Simulation summary

- chalcopyrite ZnSnAs2 (I-42d): DFT-LDA calculated energy gap between occupied and unoccupied states 0.022 eV
- RhSnTe (P21/c), (100) surface, 11.8 Å film: HISS+SOC (remark: doubtful: it includes the strain energy of another functional's geometry) surface energy γ 0.76 J/m²
- TaSe2 (P-6m2), sheet, 2 layers: GAM workfunction 5.27 eV; vs measured: TaSe2 (P63/mmc): work function 5.5 eV (film, 4 layers, in-situ ultraviolet photoemission)
- rhombohedral W4Ni9(10-11) slab (R-3m), 3.9 Å slab: PET-OMat-S (machine-learned potential) surface energy γ 2.52 J/m²
- tetragonal MgZr2Al (P4/mmm), Ar(i)^{×}, 36-atom supercell: HSE D(E) averaged from about 0.4 eV below to about 0.4 eV above EF 0.592 states/eV per atom
- In2Ga2P3As (Cm), Pb substituting for In (next to 4 P), 1 in 8: r²SCAN (remark: doubtful: the moment doesn't fit the electron count, so bands are partly filled on this k-mesh) net spin magnetisation per cell 0.703 Bohr magnetons, largest local spin magnetic moment μ_spin 0.131 Bohr magnetons
- cubic V2MoMn(110) slab (F-43m), 10.4 Å slab: WC workfunction 4.36 eV
- monoclinic ordered HgS0.6Se0.4(100) slab (C2), 9.5 Å slab: HISS+SOC ionisation energy 6.62 eV
- tetragonal PtAl4Ga (P4/mmm): GGA-PBEsol D(E) averaged from about 0.4 eV below to about 0.4 eV above EF 0.267 states/eV per atom
- monoclinic Zr8N2O(010) slab (C2/m), 11.5 Å slab: r²SCAN workfunction 2.97 eV
- tetragonal Li2MgTiO4 (I-4m2), Li(i)^{×}, 40-atom supercell: HSE (remark: doubtful) net spin magnetisation per cell 0.500 Bohr magnetons, largest local spin magnetic moment μ_spin 0.282 Bohr magnetons
- Cr3NbTi2N6 (P3m1), neutral Cr vacancy (site 2 of 3), 48-atom cell, from the pure elements: GGA-PBEsol E_f 1.18 eV
- Ag2CdP2S6, P(S)^{×} in a sheet, 33-atom supercell: r2SCAN+D4 calculated largest Eg near the Fermi energy 1.608 eV, calculated energy gap between occupied and unoccupied states 0.430 eV
- tetragonal MoGaO4 (I4_1md): MACE-MPA-0 (machine-learned potential) B0 183 GPa
- cubic Ta3Ni (Pm-3n): GGA-PBEsol D(E) averaged from about 0.4 eV below to about 0.4 eV above EF 1.015 states/eV per atom
- monoclinic Tl2HfBr2I4 (C2/m): GW (G0W0@PBEsol) calculated bandgap energy 3.52 eV
- SnGe (R3m), neutral Ge vacancy (site 1 of 7), 42-atom cell: r²SCAN avg. 1NN radial relaxation around the defect (+ outward, − inward) -0.429 Å, maximum host-atom displacement Δr_max 1.484 Å
- V2MnBr6 (C2/m): SOGGA (remark: not the ground state) net spin moment 1.22 μB per atom
- hexagonal Ta2CN (P-6m2), S(C), 1-in-8 replacement: HSE D(E) averaged from about 0.4 eV below to about 0.4 eV above EF 0.359 states/eV per atom
- monoclinic Na2BiInSe4 (P2/m): HSE calculated largest Eg near the Fermi energy 1.283 eV, calculated energy gap between occupied and unoccupied states 1.283 eV
- Cu2HfS3 (P21/m), (100) surface, 12.1 Å film: r2SCAN+D3(BJ)-ATM electron affinity (EA) 4.32 eV
- orthorhombic WRh3(100) slab (Pmmn), 4.3 Å slab: GGA-PBEsol workfunction 5.16 eV
- trigonal RbScGeBr6 (P312), Cd(Sc), 1-in-6 replacement: r²SCAN lattice constant a 7.079 Å, cell length c 7.575 Å, avg. dopant–NN distance (6 neighbors) 2.785 Å, ΔV_atom/V_atom -0.335 %
- monoclinic PtAgO2 (C2/m): r2SCAN+rVV10 volume 13.0 Å³/atom
- monoclinic ordered WSe0.5Te1.5 (Cm), isolated sheet, 1L: MVS (remark: doubtful) electron affinity (EA) 3.60 eV
- orthorhombic Ca2CuO3 (Immm), H(O) (next to 1 Cu), 6.67% H-doped: r²SCAN D(E) averaged from about 0.4 eV below to about 0.4 eV above EF 0.172 states/eV per atom
- rhombohedral YLuSc2O6 (R3), Sc(i)^{×}, 40-atom cell, chemical potentials of the pure elements: r²SCAN (remark: doubtful) E_f 3.61 eV
- tetragonal Ti5CrRh4 (P4/mmm): MACE-MPA-0 (machine-learned potential) elastic modulus C44 54.28 GPa, Poisson's ratio (Voigt–Reuss–Hill average) 0.387, longitudinal sound velocity vl (polycrystalline) 5.455 km s⁻¹, transverse sound velocity vt of the polycrystalline aggregate 2.342 km s⁻¹, Debye temperature (elastic) 322.0 K
- L10 MnPd: PBEsol+DMFT largest screened d-shell local moment in the paramagnetic phase 3.972 Bohr magnetons, maximum instantaneous local moment of a d shell 4.054 Bohr magnetons
- tetragonal Mg6RhAg (I4/mmm): optB86b-vdW D(E) averaged from about 0.2 eV below to about 0.2 eV above EF 0.340 states/eV per atom
- Ba2Ca7 (P-31m): vdW-DF2 formation energy per atom 0.04 eV per atom
- trigonal HfZr2S4Se2 (P-3m1): HSE06+D3(BJ) calculated largest Eg near the Fermi energy 1.269 eV, calculated energy gap between occupied and unoccupied states 1.269 eV